Computed values

In the lab, SiC (3C, F-43m) shows a smallest direct gap of 6.0 eV (298 K). When SiC [P3m1] is calculated with GLLB-SC, the calculated smallest direct gap is 2.836 eV. We ran hybrid DFT (HSE06) on Ga3P2As [P3m1] and found that its calculated smallest direct gap is 2.170 eV. When MgZnSe2 [P3m1] (+2% biaxial strain in the (0001) plane, other dimensions held) is calculated with DFT (LDA), the calculated smallest direct gap is 1.289 eV. When brucite MgH2O2 is calculated with GW (G0W0 from LDA), the calculated smallest direct gap is 7.608 eV. We ran HSE06@PBE on GaAlN2 [R-3m] and found that its calculated smallest direct gap is 4.182 eV. Measurements on AlSb (F-43m) find a smallest direct gap of 2.3 eV (zincblende, 0 K, at zone centre). When aluminum antimonide is calculated with GW (G0W0 from PBE), the calculated smallest direct gap is 2.295 eV. When CaCN2 [R-3m] (+0.8% biaxial strain in the (0001) plane) is calculated with DFT (PBE), the calculated smallest direct gap is 4.454 eV. Measurements on In0.5Al0.5P (alloy, F-43m) find a smallest direct gap of 2.61 eV (film, 6e+17 carriers per cm³, p-type cladding layer in laser structure, photoreflectance). When CuPt-type In0.5Al0.5P is calculated with HSE06@PBE, the calculated smallest direct gap is 2.387 eV. Experiment gives ZnSe (F-43m) a band gap of 2.7 eV (bulk). We ran DFT (PBEsol) on zinc selenide and found that its calculated smallest direct gap is 1.241 eV. When InAlO3 [R3m] (under biaxial strain of +2.4% in the (0001) plane) is calculated with hybrid DFT (HSE06), the calculated smallest direct gap is 3.894 eV. Measurements on Mg0.5Zn0.5O (alloy, P63mc) find a band gap of 4.5 eV (film). When ordered Mg0.5Zn0.5O [R-3m] is calculated with PBE0@PBE, the calculated smallest direct gap is 5.568 eV. When CaMg2Bi2 [P-3m1] is calculated with GW (G0W0 from LDA), the calculated smallest direct gap is 1.057 eV. We ran DFT (PBEsol) on NaBiSe2 [R-3m] and found that its calculated smallest direct gap is 1.219 eV. We ran DFT (PBE) on wurtzite beryllium sulfide and found that its calculated smallest direct gap is 5.494 eV. When BeZnS2 [P3m1] (under uniaxial strain of -1% in the [0001] direction) is calculated with PBE0@PBE, the calculated smallest direct gap is 5.329 eV. We ran PBEsol+SOC on BaMg2P2 [P-3m1] (cell parameters taken from BaCd2P2) and found that its calculated smallest direct gap is 1.683 eV. When niobium iron antimonide half-Heusler (P = 3 GPa) is calculated with hybrid DFT (HSE06), the calculated smallest direct gap is 2.060 eV. When antifluorite beryllium carbide (ε_biax = +3% in the (001) plane, all other strains zero) is calculated with GW (G0W0 from PBE), the calculated smallest direct gap is 4.683 eV. When SrHgO2 [R-3m] is calculated with DFT (PBE), the calculated smallest direct gap is 2.955 eV. We ran GW (G0W0 from PBE) on Al2AsSb [P-4m2] (+2% biaxial strain in the (001) plane) and found that its calculated smallest direct gap is 1.250 eV. Experimentally, KF (rocksalt, Fm-3m) at ambient pressure has a band gap of 10.7 eV. When carobbiite (potassium fluoride) (P = 5 GPa) is calculated with hybrid DFT (HSE06), the calculated smallest direct gap is 9.052 eV. When RbO3Br [R3m] (under biaxial strain of +1% in the (0001) plane) is calculated with GW (G0W0 from PBE), the calculated smallest direct gap is 6.445 eV. We ran DFT (PBEsol) on rhombohedral germanium telluride (ε_biax = +3% in the (11-20) plane, all other strains zero) and found that its calculated smallest direct gap is 0.639 eV. Experimentally, unstrained ZnGeN2 (Pna21) has a band gap of 3.2 eV (powder, diffuse reflectance at room temperature). We ran HSE06@PBE on zinc germanium nitride [R-3m] (under biaxial strain of +2.4% in the (0001) plane) and found that its calculated smallest direct gap is 1.866 eV.